Calculations on MgAuAl4 in C2/m with DFT-r2SCAN yield a volume per atom of 16.8 Å^3/atom.

With DFT-r2SCAN, we obtain for RbNa2TaSe4 in I-42m (at 2 GPa) a volume per atom of 29.2 Å^3/atom.

With DFT-PBEsol, we obtain for SrZrSi2O7 in C2 a volume per atom of 12.9 Å^3/atom. As measured, SrZrSi2O7 (P21/c) has a volume of 13.28 Å³/atom (295 K, diffraction).

Calculations on LuWO4 in P2/c (+0.8% biaxial strain parallel to (010)) with MACE-MPA-0 (machine-learned potential) yield a volume per atom of 12.2 Å^3/atom.